According to GGA-PBEsol, orthorhombic ordered Ba0.5Ca0.5Cu2Si2N (#65) has an energy of formation of -0.52 eV per atom.
At the DFT-LDA level, monoclinic ordered Bi2S0.5Se0.5Te2 (#6) shows a hole mass (harmonic mean over directions) of 0.081 m_e.
According to SOGGA, rhombohedral RaBaSe2 (#166) (lattice fixed to that of RaSrSe2) has a lowest optical phonon at the zone centre (negative if imaginary) of 74.75 cm⁻¹.
At the r2SCAN+rVV10 level, rhombohedral Ge3La2S6 (#160) shows a density of 4.223 g/cm³, a mean distance to the nearest neighbour of 2.660 Å, a lattice constant a of 3.944 Å, a lattice constant c of 60.26 Å and a mean distance from the La site to its 6 nearest neighbours of 2.867 Å.
According to LAK, wurtzite magnesium telluride ((0001) in-plane biaxial strain of +3%) has a volume of 36.0 Å³ per atom. Experiment gives unstrained MgTe (P63mc) a volume of 32.42 Å³/atom (diffraction).
At the HSE03+SOC level, CsAgHgSe2 (I-4m2) shows a volume of 29.8 Å³ per atom.
According to DFT-LDA, orthorhombic ordered Mo0.5W1.5Ta (#35) has a computed band gap of 0.00 eV.
At the GGA-PBEsol level, rhombohedral ordered MgS0.2Te0.8 (#160) shows an elastic Debye temperature of 197.7 K.